First-principles data

Formula, Space group, Case, observed, Theory, Remark, Result
Sn₄Ge₃C, P4̄3m, -, -, PET-OMAD-S (machine-learned potential), -, atomic volume 24.9 Å³/atom
W7Mo, P-4m2, "neutral Mo vacancy, 32-atom cell, Mo-rich", -, PET-MAD-S 1.6 (machine-learned potential), -, formation energy 3.59 eV
ordered Zr₀.₅Ti₀.₅Si, P2₁/m, "(010) facet, 3.7 Å film", -, DFT-PBE, -, DOS within ~0.2 eV of E_F 0.743 states/eV per atom
GeSiCSn, P3m1, "(112̄0) facet, 3.7 Å film", -, rev-vdW-DF2, doubtful: it includes the strain energy of another functional's geometry, γ_surf 0.85 J m⁻²
InGa₂N₃, P6₃mc, "indium-site lead, 1 in 6", -, RPBE, doubtful: it includes the strain energy of another functional's geometry, ΔE_sub 2.33 eV
Cu₂AlGaO₄, P3̄m1, "(112̄0) facet, 7.4 Å film", -, DFT-HSE06, -, calculated minimum direct band gap 2.308 eV
TiNbRu₂, Fm3̄m, "ruthenium-site iron, 1 in 16", -, SevenNet-0 (machine-learned potential), -, ΔE_sub 0.54 eV
CuCrF₄, Cmmm, -, -, DFT-PBE, -, E_form -2.03 eV/atom
ordered Sc₀.₈In₀.₂N, C2/m, "nitrogen-site carbon (next to 2 In and 4 Sc), 1 in 15", -, PET-OMat-S (machine-learned potential), -, ΔE_sub 3.32 eV
KHg₂, Imma, "(100) facet, 10.2 Å film", -, DFT-r2SCAN, -, DOS within ~0.2 eV of E_F 0.479 states/eV per atom
alpha-SnO, P4/nmm, -, "volume 18.13 Å³/atom (296 K, diffraction)", rev-vdW-DF2, -, atomic volume 17.9 Å³/atom
CuZnAl₄, I422, "copper-site cadmium, 1 in 4", -, DFT-PBEsol, -, DOS within ~0.4 eV of E_F 0.283 states/eV per atom